Computed values

r²SCAN predicts that rock-salt tantalum monocarbide (+1% (001) biaxial strain) (remark: without LO-TO splitting) has a top zone-centre optical mode of 550 cm-1.
GGA-PBEsol predicts that CNbZr (R3m) has a θD^el of 329.4 K.
GGA-PBEsol gives WMoC2 (P-6m2) a room-temperature resistivity of 9.0 micro-ohm cm.
GGA-PBEsol predicts that Al2AuCu (P2/m) has an electronic density of states near the Fermi level (within about 0.2 eV) of 0.311 states/eV per atom, a Fermi velocity averaged over the Fermi surface of 9.017 10⁵ m/s, a modulus of rigidity (Hill average) of 33.86 GPa, an E_VRH of 92.94 GPa, a ν_VRH of 0.372 and a longitudinal acoustic velocity (polycrystalline average) of 4.363 km s⁻¹.
WC gives Mo3Ni (Pm-3m) an electronic density of states near the Fermi level (within about 0.2 eV) of 0.814 states/eV per atom and a Fermi velocity averaged over the Fermi surface of 5.352 10⁵ m/s.
GGA-PBEsol gives MgCN2 (R-3m) (+1.2% biaxial strain in the (0001) plane) a CBM effective mass of 0.94 mₑ.
SevenNet-0 (machine-learned potential) predicts that GeMgO2 (R-3m) has a B0 of 136 GPa.
GGA-PBE gives F3Mg3N (Pm-3m) a lowest zone-centre optic mode frequency (negative when imaginary) of 194.1 cm-1.
SCAN gives Cs2GeH6 (Fm-3m) a harmonic mean of the directional hole effective masses of 1.572 mₑ.
PBE+D4 gives AlBN2 (P3m1) (-2.25% uniaxial strain along [1-100]) a calculated energy band gap of 4.11 eV.
GGA-PBEsol gives ZrSiO4 (I41/amd) a cell volume per atom of 10.9 A^3/atom. When ZrSiO4 (I41/amd) is measured, the volume is 10.99 Å³/atom (diffraction).
GGA-PBEsol gives Nb6SbSn (Pm-3) an enthalpy of formation of -0.29 eV per atom.
PET-MAD-S 1.6+D3(BJ) (machine-learned potential) predicts that InGaN2 (P3m1) (-1% biaxial strain in the (0001) plane) has a strain energy Es of 2.707 meV per atom and an average in-plane stress (tensile positive) of -3.313 GPa.
HSEsol gives zinc-blende ZnSe (F-43m) (+2% (111) biaxial strain) a calculated minimum direct band gap of 2.125 eV. In the lab, unstrained ZnSe (F-43m) shows a band gap of 2.58 eV (298 K).
PW91 predicts that alpha-tin (+1.5% (110) biaxial strain) has a cell volume per atom of 37.6 A^3/atom. When unstrained Sn (Fd-3m) is measured, the volume is 34.19 Å³/atom (diffraction).
r²SCAN gives NaCl-type barium sulphide (pressurized to 0.5 GPa) a calculated energy band gap of 2.50 eV. In the lab, BaS (Fm-3m) at ambient pressure shows a band gap of 3.81 eV (an indirect gap, at an unstated temperature).